C5H16N2O11S2U (P-1): calculated and measured properties

Volume. Measurements give 8.99 Å³/atom (150 K, diffraction). Calculations give 8.73 Å³/atom with r2SCAN+rVV10.